Ga3Te4 (gallium telluride) [Fd-3m] by PET-MAD-S 1.6 (machine-learned potential) (remark: without LO-TO splitting) -> highest Γ-point phonon frequency 177 cm-1
wurtzite InN [P63mc], +1% biaxial strain in the (0001) plane by PBE+D3 (remark: without LO-TO splitting) -> highest Γ-point phonon frequency 534 cm-1 [observed: InN (F-43m): highest zone-centre phonon = 457 cm⁻¹ (film, Raman scattering)]
α-Sn, -0.8% uniaxial strain along [001] by PBE+D3(BJ) (remark: without LO-TO splitting) -> highest Γ-point phonon frequency 182 cm-1 [observed: Sn (diamond cubic (alpha-Sn), Fd-3m): highest zone-centre phonon = 198 cm⁻¹ (film, 300 K, Raman spectroscopy)]
Hg2SeTe [R3m], at 3 GPa by PBE+D3 (remark: without LO-TO splitting) -> highest Γ-point phonon frequency 178 cm-1
KCuH3 (potassium copper hydride) [I4/mcm] by PBE+D3(BJ) (remark: without LO-TO splitting) -> highest Γ-point phonon frequency 1533 cm-1
VSnS4 (vanadium tin sulfide) [P3m1] by PET-OMat-S+D3(BJ) (machine-learned potential) (remark: without LO-TO splitting) -> highest Γ-point phonon frequency 382 cm-1
AcN (actinium nitride) [P63mc], +1.5% biaxial strain in the (0001) plane, other dimensions held by DFT-r2SCAN (remark: without LO-TO splitting) -> highest Γ-point phonon frequency 378 cm-1
TiN (titanium nitride) by WC (remark: without LO-TO splitting) -> highest Γ-point phonon frequency 533 cm-1
cubic Ag2O [Pn-3m] by DFT-PBEsol (remark: without LO-TO splitting) -> highest Γ-point phonon frequency 578 cm-1 [observed: highest zone-centre phonon = 540 cm⁻¹ (powder, 300 K, far-infrared absorption)]
SrNi2As2 (strontium nickel arsenide) [I4/mmm] by DFT-r2SCAN (remark: without LO-TO splitting) -> highest Γ-point phonon frequency 237 cm-1
InGaAsSb [Pmm2], +1.2% biaxial strain in the (001) plane by PET-MAD-S 1.6 (machine-learned potential) (remark: without LO-TO splitting) -> highest Γ-point phonon frequency 221 cm-1
Al4PAs2Sb [P3m1], on the lattice of Ga4PAs2Sb by PET-MAD-S 1.6 (machine-learned potential) (remark: without LO-TO splitting) -> highest Γ-point phonon frequency 433 cm-1
AlBP2 [R3m] by DFT-r2SCAN (remark: without LO-TO splitting) -> highest Γ-point phonon frequency 712 cm-1
Pb2SnTiO6 (lead tin titanium oxide) [P4/mmm] by r²SCAN+rVV10 (remark: without LO-TO splitting) -> highest Γ-point phonon frequency 765 cm-1
WReO6 (tungsten rhenium oxide) [P4/mmm] by revPBE (remark: without LO-TO splitting) -> highest Γ-point phonon frequency 855 cm-1
GeSi3 [R3m] by DFT-PBE (remark: without LO-TO splitting) -> highest Γ-point phonon frequency 482 cm-1 [observed: Si0.75Ge0.25 (diamond-type random alloy, Fd-3m): highest zone-centre phonon = 502 cm⁻¹ (film, 300 K, Raman scattering)]
Sc2AlN3 (scandium aluminum nitride) [I4/mmm], +3% uniaxial strain along [110], other dimensions held by SevenNet-0+D3(BJ) (machine-learned potential) (remark: without LO-TO splitting) -> highest Γ-point phonon frequency 708 cm-1
AlBiFe2O6 (aluminum bismuth iron oxide) [R3] by CHGNet 0.3.0 (machine-learned potential) (remark: without LO-TO splitting) -> highest Γ-point phonon frequency 642 cm-1
ZnSe [P4/nmm], +1.5% biaxial strain in the (001) plane by r²SCAN+D3(BJ) (remark: without LO-TO splitting) -> highest Γ-point phonon frequency 238 cm-1 [observed: unstrained ZnSe (zinc blende, F-43m): highest zone-centre phonon = 205 cm⁻¹ (powder, 300 K, Raman scattering)]
MgCdNF [P3m1], at 6 GPa by DFT-PBEsol (remark: without LO-TO splitting) -> highest Γ-point phonon frequency 581 cm-1
Ge3C [C2/m] by DFT-PBE (remark: without LO-TO splitting) -> highest Γ-point phonon frequency 878 cm-1
hexagonal close-packed Mg, +2.25% uniaxial strain along [11-20] by LAK (remark: without LO-TO splitting) -> highest Γ-point phonon frequency 271 cm-1 [observed: unstrained Mg (hcp, P63/mmc): highest zone-centre phonon = 7.23 THz (290 K, Γ3+ mode, from force-constant fit to measured phonon data)]
Pb2HfZrO6 (lead hafnium zirconium oxide) [P4/mmm], at 16 GPa by MACE-MPA-0 (machine-learned potential) (remark: without LO-TO splitting) -> highest Γ-point phonon frequency 847 cm-1
CaInAs [P63/mmc] by DFT-PBEsol (remark: without LO-TO splitting) -> highest Γ-point phonon frequency 221 cm-1
BaTiO3 (barium titanium oxide) [Amm2] by DFT-PBEsol (remark: without LO-TO splitting) -> highest Γ-point phonon frequency 520 cm-1 [observed: highest zone-centre phonon = 532 cm⁻¹ (Raman scattering)]
W-Ta-Cu-Al compound WTaCuAl5 [P4/mmm] by EAM (force field) (remark: without LO-TO splitting) -> highest Γ-point phonon frequency 302 cm-1
wurtzite CdSe [P63mc], +0.5% uniaxial strain along [0001] by PBEsol+D3(BJ) (remark: without LO-TO splitting) -> highest Γ-point phonon frequency 202 cm-1
Ag3CuCo2Sn2 [Amm2] by PET-OMat-S (machine-learned potential) (remark: without LO-TO splitting) -> highest Γ-point phonon frequency 190 cm-1
In2Al2As3Sb [Pm] by PET-MAD-S 1.6 (machine-learned potential) (remark: without LO-TO splitting) -> highest Γ-point phonon frequency 351 cm-1
alpha-NaAlO2 [R-3m], +1% uniaxial strain along [1-100] by DFT-PBE (remark: without LO-TO splitting) -> highest Γ-point phonon frequency 647 cm-1
GeZnO2 [Pmc21] by WC (remark: without LO-TO splitting) -> highest Γ-point phonon frequency 652 cm-1
W-Ag compound W3Ag [P2/m] by EAM (force field) (remark: without LO-TO splitting) -> highest Γ-point phonon frequency 220 cm-1